Ta3Ge4Si2 (space group C222), (001)-oriented surface, 20.0 Å thick film by PBEsol => work function 4.41 eV
bcc iron (space group Im-3m), (111)-oriented surface, 4.0 Å thick film by PBEsol => surface energy 3.10 J/m² [experiment: Fe (δ, Im-3m): mean surface energy = 2.22 J/m² (high temperature, near melting point)]
MgCdGa4O8 (space group R3m) by MACE-MPA-0 (machine-learned potential) => energy of formation -2.00 eV per atom
scandium aluminate (space group R3c) by PBE => bulk modulus 178 GPa [experiment: ScAlO3 (Pnma): bulk modulus = 218 GPa (isothermal equation of state from diffraction to 5.2 GPa)]